MACE-MPA-0 (machine-learned potential) predicts that SrGa2ZrO6 [R32] (remark: without LO-TO splitting) has a maximum zone-center phonon frequency (no LO-TO splitting) of 708 cm-1. PBE gives InAlN2 [P3m1] (+1.5% uniaxial strain along [0001]) an average lateral strain of -0.367 %. GFN1-xTB (tight binding) predicts that Ge1 Si5 [P3m1] ((0001) biaxial strain, ε = +0.75%) has a ΔE vs. the undeformed cell of 1.335 meV atom⁻¹ and an average in-plane stress (σ_xx + σ_yy)/2 (tensile > 0) of 1.272 GPa. When unstrained TiO2 (I41/amd) is measured, the volume is 11.37 Å³/atom (298 K, diffraction). Buckingham (force field) predicts that anatase (TiO2) (under uniaxial strain of -2.4% in the [001] direction) has a mean atomic volume of 11 Å^3/atom.